Compound & Symmetry & Case & experiment & Functional & Remark & Result \\
\hline
cubic TiAl3 & - & - & - & DFT (LDA) & - & cell volume per atom 15 A^3/atom \\
In1 Pd3 Se2 Sn1 & R-3m, rhombohedral & - & - & DFT-PBEsol & - & ΔHf -0.5 eV/atom \\
In2 Pd1 Pt1 & Immm, orthorhombic & - & - & DFT-PBEsol & - & a-axis lattice constant 4.594 angstrom; unit cell dimension b 4.605 angstrom; c lattice constant 6.526 angstrom; density ρ 12.78 g cm⁻³; mean nearest-neighbour distance 2.817 angstrom; average distance between Pt and its 8 nearest neighbours 2.820 angstrom \\
As1 Ga1 In4 Sb4 & R3m, rhombohedral & - & - & DFT (LDA) & - & electronic density of states near the Fermi level (within about 0.2 eV) 0.048 states/eV per atom \\
Mo3 S6 Te2 Ti1 & P3m1, trigonal & - & - & rVV10 & - & lowest ω_opt(Γ) (< 0 if imaginary) 15.92 cm^-1 \\
C2 Hf3 P1 & P-3m1, trigonal & - & - & DFT-HSE06 & - & electronic density of states near the Fermi level (within about 0.2 eV) 0.153 states/eV per atom \\
Mg2 Ni1 Si1 & P6_3/mmc, hexagonal & - & - & r2SCAN+rVV10 & - & electronic density of states near the Fermi level (within about 0.2 eV) 0.321 states/eV per atom \\
Bi1 Ni1 Te1 & Pmn2_1, orthorhombic & - & - & PBEsol+SOC & - & electronic density of states near the Fermi level (within about 0.2 eV) 0.620 states/eV per atom \\
As1 Lu1 Nb1 O8 Y1 & I-4m2, tetragonal & - & - & PET-OMAD-S (machine-learned potential) & - & C44 26.49 GPa; ν (Hill average) 0.352; polycrystalline P-wave velocity 5.524 km s⁻¹; shear sound speed (polycrystalline) 2.638 km s⁻¹; elastic-constant Debye temperature TD 369.1 K \\
Cu1 Hf1 & Pmma, orthorhombic & cell parameters taken from HfPd & - & DFT-PBEsol & - & electronic density of states near the Fermi level (within about 0.2 eV) 1.080 states/eV per atom; mean carrier speed at the Fermi energy 2.801 10⁵ m/s; direction-averaged ωp 4.353 eV; direction-averaged resistivity scaling figure of merit (ρ0λ) 10.24 10⁻¹⁶ Ω m² \\
Al4 S7 Sr1 & C2/c, monoclinic & [010] axis strained uniaxially by +2% & - & DD-RSH-CAM & - & theoretical band gap Eg 4.7 eV \\
Ir1 Ta2 Ti1 & P4_2/mmc, tetragonal & - & - & DFT-r2SCAN & - & cell volume per atom 17 A^3/atom \\
Cu5 Pt3 & R-3m, rhombohedral & - & - & EAM (force field) & - & K0 170 GPa \\
Sc2GeSe & R-3m & - & - & HISS & - & lowest ω_opt(Γ) (< 0 if imaginary) 139.7 cm^-1 \\
Ag2 Li1 Lu1 P2 & P-3m1, trigonal & - & - & Hartree-Fock & - & theoretical smallest valence-to-conduction band gap at the same k-point 7.003 eV \\
Al1 In3 N3 Sb1 & Cm, monoclinic & - & - & DFT-PBEsol & - & electronic density of states near the Fermi level (within about 0.2 eV) 0.050 states/eV per atom; Hill shear modulus 40.07 GPa; isotropic Young's modulus in the Voigt–Reuss–Hill (VRH) scheme 106.4 GPa; ν (Hill average) 0.328; polycrystalline P-wave velocity 4.962 km s⁻¹; shear sound speed (polycrystalline) 2.513 km s⁻¹ \\
Fe2 Ge1 Si1 Y1 & I4mm, tetragonal & (001)-plane biaxial strain: +1.5% & - & MACE-MPA-0 (machine-learned potential) & without LO-TO splitting & highest optical phonon frequency at Γ 329 cm^-1 \\
Fe1 Ru1 Ta1 Zn1 & F-43m, cubic & - & - & SevenNet-l3i5 (machine-learned potential) & - & cell volume per atom 14 A^3/atom \\
Ag1 In1 Sr1 & Imm2, orthorhombic & - & - & DFT-HSE06 & doubtful: it includes the strain energy of another functional's geometry & ΔHf -0.4 eV/atom \\
Nb1 Te4 W1 & Cm, monoclinic & - & - & rVV10 & - & electronic density of states near the Fermi level (within about 0.2 eV) 0.441 states/eV per atom; Hill shear modulus 21.99 GPa; isotropic Young's modulus in the Voigt–Reuss–Hill (VRH) scheme 57.06 GPa; ν (Hill average) 0.297 \\
Au1 In1 Te4 & C2/m, monoclinic & - & - & DFT-PBEsol & without LO-TO splitting & highest optical phonon frequency at Γ 157 cm^-1 \\
As3 Ga7 N2 P2 & R3m, rhombohedral & - & - & DFT-r2SCAN & - & a-axis lattice constant 3.751 angstrom; c lattice constant 64.35 angstrom; density ρ 5.101 g cm⁻³; mean nearest-neighbour distance 2.213 angstrom; min. Ga–1NN distance 1.943 angstrom; first-shell Ga bond distance (max.) 2.438 angstrom \\
beta-SiC & - & (111)-plane biaxial strain: -0.5% & unstrained SiC (F-43m): volume = 10.35 Å³/atom (diffraction) & CAM-B3LYP & - & cell volume per atom 10 A^3/atom \\
As1 Cu3 S1 Se3 & R3m, rhombohedral & external pressure of 2 GPa & - & HSE12s & - & cell volume per atom 20 A^3/atom \\